Q: What does LDA give for silicon disulfide [Pna21, #33]?
A: The volume per atom is 20 Å³ per atom.
Experimentally, SiS2 (I-42d) has a volume of 21.34 Å³/atom (diffraction).

Task: estimate the HSE06 result for yttrium monocarbide [Cmcm, #63].
Answer: volume per atom 16 Å³ per atom

Task: estimate the r²SCAN result for Mg5SSe4 [Immm, #71] (pressurized to 4 GPa).
Answer: volume per atom 19 Å³ per atom

Task: estimate the LDA result for Ca3PBr3 [Pm-3m].
Answer: volume per atom 27 Å³ per atom

Q: What does optB86b-vdW give for MgPd5P [P4/mmm, #123]?
A: The volume per atom is 15 Å³ per atom.

Q: What does HSE06 give for RbCsSe [P4/nmm, #129]?
A: The volume per atom is 44 Å³ per atom.

Task: estimate the HSE06 result for InGa3As2Sb2 [R3m, #160] ((11-20) biaxial strain, ε = +1.5%).
Answer: volume per atom 28 Å³ per atom

Task: estimate the PET-OMat-S (machine-learned potential) result for NiAu [P4/nmm] (at 8 GPa).
Answer: volume per atom 14 Å³ per atom